[DFT (r2SCAN)] Ir2InGa (P4/mmm), (110) surface, 10.5 Å film: calculated energy band gap = 0.0 eV
[DFT (r2SCAN)] PdPt2Sr6 (P-31m), (10-11) surface plane, 14.1 Å film: calculated energy band gap = 0.0 eV
[optPBE-vdW] Co2Hf3Rh (Cmmm), (100) surface plane, 9.0 Å film: calculated energy band gap = 0.0 eV
[HSE12] BrCa2P (R-3m): calculated energy band gap = 2.5 eV
[hybrid DFT (HSE06)] Br2HTl (I4/mcm), (100) surface plane, 14.7 Å film: calculated energy band gap = 3.7 eV
[DFT (PBEsol)] SrCuZn3 (Cmcm), (100) surface, 9.0 Å film: calculated energy band gap = 0.0 eV
[hybrid DFT (HSE06)] InSnSr2 (P21/m): calculated energy band gap = 0.0 eV
[HISS] Ge4Ti3Zr2 (P21/c), (010) surface plane, 10.3 Å film: calculated energy band gap = 0.0 eV
[WC] AlIn4P2Sb3 (Imm2), (010) surface plane, 6.6 Å film: calculated energy band gap = 0.0 eV
[DFT (r2SCAN)] Fr2NbRbTe4 (I-42m), (100) surface plane, 13.8 Å film (remark: doubtful: the cells may differ in a second way, such as a distortion that only some of them made, so their differences needn't come from the stated change): calculated energy band gap = 1.4 eV
[hybrid DFT (HSE06)] B2Co3Mn (Fmm2), (110) surface plane, 3.6 Å film: calculated energy band gap = 0.0 eV
[DFT (r2SCAN)] tin sesquiselenide (Sn2Se3) (Pnma): calculated energy band gap = 0.5 eV
[hybrid DFT (HSE06)] CuPd2Ta (I4/mmm), (100) surface plane, 5.8 Å film: calculated energy band gap = 0.0 eV
[WC] lithium magnesium nitride (LiMgN) (F-43m), (110) surface plane, 5.3 Å film: calculated energy band gap = 0.8 eV; vs lab value: bulk LiMgN (alloy, Fm-3m): band gap = 3.2 eV (photoacoustic spectroscopy)
[DFT (LDA)] CsS2Sc (R3m): calculated energy band gap = 1.6 eV
[hybrid DFT (HSE06)] MoNbW, (110)-oriented film, about 8 Å thick ({10-10} on the underlying hexagonal axes): calculated energy band gap = 0.0 eV
[hybrid DFT (HSE06)] Ge2LuMn2 (I4/mmm), (100) surface plane, 5.8 Å film: calculated energy band gap = 0.0 eV
[DFT (LDA)] potassium peroxide (KO) (Cmce), (110) surface plane, 4.8 Å film: calculated energy band gap = 1.1 eV
[BEEF-vdW] GaInN2 (Pmc21), (100) surface plane, 8.3 Å film: calculated energy band gap = 0.7 eV; vs lab value: In0.5Ga0.5N (alloy, wurtzite, P63mc): band gap = 1.75 eV (film, 295 K, optical absorption)
[DFT (r2SCAN)] FeZn2 (Cmcm), (001) surface, 10.5 Å film: calculated energy band gap = 0.0 eV
[GAM] MoIr2 (Pnma), (100) surface, 7.1 Å film: calculated energy band gap = 0.0 eV
[r²SCAN+rVV10] strontium nickel molybdate (Sr2NiMoO6) (Fm-3m): calculated energy band gap = 1.7 eV; vs lab value: Sr2NiMoO6 (I4/m): band gap = 2.1 eV (nanostructure, optical absorption)
[HSE12s] tungsten dichloride dioxide (WO2Cl2) (Cc), 2D sheet, 1 layer: calculated energy band gap = 3.3 eV; vs lab value: bulk WO2Cl2 (Cc): band gap = 2.8 eV (UV-vis diffuse reflectance)
[hybrid DFT (HSE06)] PbTe3 (P4/nmm), (100) surface, 13.4 Å film: calculated energy band gap = 0.0 eV